Compound, Space group, Case, Theory, Remark, Result, experiment
Au2Cs2KP2Rb, Pm, at 2 GPa, DFT-HSE06, -, calculated energy band gap 1.3 eV, -
As2CaGeO8, C2/m, -, QSGW, -, calculated Eg (direct) 7.101 eV, -
GeSn3, P-4m2, -, DFT-PBEsol, -, mean atomic volume 32 Å³ per atom, -
Zr3Co2In3, P-62m, -, DFT-PBEsol, -, bulk elastic modulus 128 GPa, -
Pb5Se4Te, R-3m, -1% biaxial strain in the (0001) plane, DFT-HSE06, -, calculated Eg (direct) 0.823 eV; E(ε) − E(0) 1.398 meV/atom; avg. in-plane stress (+ = tension) -0.749 GPa, -
AuPt2Zn, I-4m2, -, DFT-r2SCAN, -, enthalpy of formation -0.2 eV/atom, -
BiSbSr2Zn, Pmmn, -, PET-OMAD-S+D3(BJ) (machine-learned potential), -, enthalpy of formation -0.8 eV/atom, -
Al2Ca3Se6, R3, -, DFT-PBEsol, -, lowest Γ-point phonon frequency excluding acoustic modes (imaginary reported as negative) 39.57 cm⁻¹; one-third of the trace of the high-frequency dielectric tensor 5.492; long-wavelength index of refraction (isotropic average) 2.344; optical anisotropy Δn (ne − no) -0.020, -
zinc-blende CdS, F-43m, +1% biaxial strain in the (110) plane, DFT-r2SCAN, doubtful: two programs disagree under PBEsol, Tr(κL)/3 at room temperature 16.28 W/m-K; average κL at room temperature (isotopically pure) 17.18 W/m-K, "unstrained CdS (P63mc): thermal conductivity = 20 W/(m K) (283 K, handbook value)"
In6P5Sb, C222, -, DFT-HSE06, -, calculated Eg (direct) 0.943 eV, "In6P5Sb (alloy, F-43m): band gap = 1.03 eV (film, 10 K, fit to optical absorption spectrum)"
Ga2GeSe, I-42d, at 6 GPa, MACE-MPA-0+D3(BJ) (machine-learned potential), without LO-TO splitting, maximum zone-center phonon frequency (no LO-TO splitting) 302 cm⁻¹, -
TaNi6Zn, P-6m2, -, SCAN+rVV10, -, enthalpy of formation -0.2 eV/atom, -
Si9Sn, Imm2, -, HSE12, -, mean atomic volume 21 Å³ per atom, -
CsH2KPd, I4mm, -, DFT-PBEsol, -, mean atomic volume 23 Å³ per atom, -
Ba4Pt2ZnCuSb4, Imm2, "-3% uniaxial strain along [001], other dimensions held", PET-OMat-S (machine-learned potential), -, lowest Γ-point phonon frequency excluding acoustic modes (imaginary reported as negative) 34.80 cm⁻¹, -
Al3InP2Sb2, Amm2, -, PET-MAD-S 1.6 (machine-learned potential), -, bulk elastic modulus 60 GPa, -
MoS4Zr, Pm, "+3% biaxial strain in the (001) plane, other dimensions held", HSE06+D3(BJ), -, lowest Γ-point phonon frequency excluding acoustic modes (imaginary reported as negative) 111.1 cm⁻¹, -
3R-AgAlO2, -, -1% biaxial strain in the (0001) plane, vdW-DF, -, calculated Eg (direct) 3.054 eV, -
Cd2Na2SSe2, C2/m, -, optB86b-vdW, -, directionally averaged hole effective mass (harmonic mean) 0.474 mₑ, -
Cd5MgTe6, R3, -, HISS+SOC, -, calculated Eg (direct) 1.844 eV, -
As2BeMgP2Sn2, P1, +3% biaxial strain in the (001) plane, DFT-r2SCAN, -, mean atomic volume 24 Å³ per atom, -
MgZn3S3Te, P3m1, on the lattice of CdZn3S3Te, DFT-r2SCAN, -, average nearest-neighbor distance ⟨dNN⟩ 2.419 Å; mean distance d_avg of the 4 nearest atoms from the Mg site 2.621 Å, -
Ga2Pt2Rh, P-3m1, -, DFT-HSE06, -, "elastic stiffness coefficient c33 286.9 GPa; elastic stiffness coefficient c44 66.52 GPa; ν_VRH 0.332; polycrystalline P-wave velocity 4.524 km s⁻¹; speed of sound (shear waves, polycrystal) 2.268 km s⁻¹; Debye temperature from elastic wave velocities 304.6 K", -
CoMgRuSi, F-43m, -, DFT-PBEsol, -, "elastic stiffness coefficient c44 91.16 GPa; direction-averaged Drude plasma frequency 5.530 eV; orientation-averaged ρλ product 10.02 10⁻¹⁶ Ω m²; ν_VRH 0.290; polycrystalline P-wave velocity 6.694 km s⁻¹; speed of sound (shear waves, polycrystal) 3.641 km s⁻¹", -
Hg2BrI, P42cm, on the lattice of Au2BrI, rVV10, -, D(E) averaged from about 0.2 eV below to about 0.2 eV above EF 0.982 states/eV per atom, -
Cl6CsNa2Sc, R3, -, HISS, without LO-TO splitting, maximum zone-center phonon frequency (no LO-TO splitting) 306 cm⁻¹, -
Cd2SnS2Te, P3m1, -, DFT-r2SCAN, -, D(E) averaged from about 0.2 eV below to about 0.2 eV above EF 0.084 states/eV per atom, -
HSY, P6_3/mmc, -2% biaxial strain in the (11-20) plane, DFT-r2SCAN, -, lowest Γ-point phonon frequency excluding acoustic modes (imaginary reported as negative) 130.9 cm⁻¹, -
Ag4PdSr, P-6m2, -3% biaxial strain in the (10-10) plane, DFT-PBEsol, -, calculated energy band gap 0.0 eV, -
MnO3Pt, R-3, -, vdW-DF2, doubtful, directionally averaged hole effective mass (harmonic mean) 2.317 mₑ, -
As2GeMg2P2Sn, C2, -, DFT (LDA), doubtful, one-third of the trace of the high-frequency dielectric tensor 10.89; long-wavelength index of refraction (isotropic average) 3.299, -
Ca2O3V, Immm, -, DFT-PBEsol, doubtful, directionally averaged hole effective mass (harmonic mean) 3.474 mₑ, -